Calculated properties

When ordered AlP$_{0.5}$As$_{0.25}$Sb$_{0.25}$ (space group Pmm2, #25) (under an applied pressure of 8 GPa) is calculated with PBEsol (remark: without LO-TO splitting), the highest-frequency Γ mode without LO–TO splitting is 460 cm^-1.
When MnFe$_{5}$Co (space group Cm, #8) is calculated with PBE, the unit cell dimension a is 8.516 Å, the b is 4.007 Å, the c-axis length is 4.713 Å, the calculated density is 8.158 g/cm^3, the mean nearest-neighbour (NN) spacing is 2.448 Å and the conventional unit-cell parameter β is 95.77 °.
We ran LDA on Sn3N4 (space group I-43d) and found that its heat of formation is 0.0 eV/atom.
When κ-Fe$_{3}$AlC is calculated with MACE-MPA-0 (machine-learned potential), the average volume per atom is 11 Å3/atom.
We ran r²SCAN on rocksalt caesium chloride (space group Fm-3m, #225) (remark: without LO-TO splitting) and found that its highest-frequency Γ mode without LO–TO splitting is 102 cm^-1. As measured, CsCl (Pm-3m) has a highest zone-centre phonon of 101 cm⁻¹ (film, far-infrared transmission).
When InGaAl2N4 (space group P-42m) (+1.6% uniaxial strain along [001]) is calculated with PET-OMat-S (machine-learned potential), the average volume per atom is 12 Å3/atom.
We ran PET-OMat-S (machine-learned potential) on LiGaSe2 (space group I-42d) and found that its incompressibility is 35 GPa.
When ordered Ge$_{0.25}$Si$_{0.75}$ (space group P3m1, #156) ((10-10)-plane biaxial strain: +1%) is calculated with GFN1-xTB (tight binding), the average volume per atom is 23 Å3/atom.
We ran r²SCAN on Ag (elemental silver) and found that its average volume per atom is 17 Å3/atom. In experiments on Ag (Fm-3m), the volume is 17.06 Å³/atom (diffraction).
When 4H-barium ruthenium trioxide (space group P6$_{3}$/mmc, #194) ((0001)-plane biaxial strain: +3%) is calculated with PBEsol, the strain component in the direction normal to (0001) is -1.776 %.
When Eu2Ag3Si5 (space group Ibam) is calculated with PBE+U, the unit cell dimension a is 10.45 Å, the b is 12.45 Å and the c-axis length is 6.168 Å.
We ran r²SCAN on AgLiTaNbO$_{6}$ (space group R3, #146) (+2% [0001] uniaxial strain) (remark: doubtful) and found that its reciprocal of the direction-averaged inverse hole effective mass is 1.824 m₀.
We ran GFN1-xTB (tight binding) on B2NP (space group P-6m2) (at 2 GPa) (remark: doubtful: it relaxed to a cell whose proportions differ from the given one's by over 8%) and found that its reciprocal of the direction-averaged inverse hole effective mass is 0.206 m₀.
When ordered In$_{0.75}$Ga$_{0.25}$N (space group C2/m, #12) (+1.6% equibiaxial strain in (001), other strain components zero) is calculated with PBE (remark: doubtful: the gap is so narrow that the bands may be crossed or inverted), the computed lowest direct band-gap energy E$_{dir}$ is 0.688 eV.
We ran PBEsol on AuNi$_{2}$SbO$_{4}$ (space group P2/m, #10) and found that its average volume per atom is 13 Å3/atom.
When RbF (rubidium fluoride) (space group Fm-3m, #225) (-1% [110] uniaxial strain) is calculated with LDA (remark: without LO-TO splitting), the highest-frequency Γ mode without LO–TO splitting is 178 cm^-1. Experiment gives unstrained RbF (Fm-3m) a highest zone-centre phonon of 156 cm⁻¹ (far-infrared reflection).
When TlMo3N (space group No. 221) is calculated with PET-OMat-S (machine-learned potential), the heat of formation is 0.1 eV/atom.
When ordered Cd$_{0.5}$Mg$_{0.5}$Te$_{0.875}$Se$_{0.125}$ (space group P3m1, #156) is calculated with PET-OMat-S (machine-learned potential), the softest optical mode frequency at q = 0 (negative if unstable) is 30.81 cm^-1.
We ran PBEsol on ZrO2 (space group P42/nmc) (+1% uniaxial strain along [100]) and found that its ε$_{s}$ is 58. Measurements on unstrained ZrO2 (tetragonal, P42/nmc) find a static permittivity of 26 (ceramic, 298 K, at 100 kHz).
We ran MACE-MPA-0+D3(BJ) (machine-learned potential) on Al$_{2}$NP (space group P3m1, #156) (remark: without LO-TO splitting) and found that its highest-frequency Γ mode without LO–TO splitting is 722 cm^-1.
When ordered Ba$_{0.5}$Ca$_{0.5}$Hf$_{0.5}$Zr$_{0.5}$O$_{3}$ (space group Pmmm, #47) is calculated with r²SCAN, the computed lowest direct band-gap energy E$_{dir}$ is 4.053 eV.
We ran PBEsol on ZrGeO4 (space group P21) (remark: doubtful: it includes the strain energy of another functional's geometry) and found that its heat of formation is -2.5 eV/atom.
When AgInCuSn (space group Pm, #6) (under an applied pressure of 2 GPa) is calculated with PBE, the density of states within about 0.2 eV of the Fermi energy is 0.352 states/eV per atom.
When ordered Zr$_{0.5}$Hf$_{0.5}$O$_{2}$ (space group Pnc2, #30) is calculated with PBEsol (remark: doubtful), the reciprocal of the direction-averaged inverse hole effective mass is 2.390 m₀.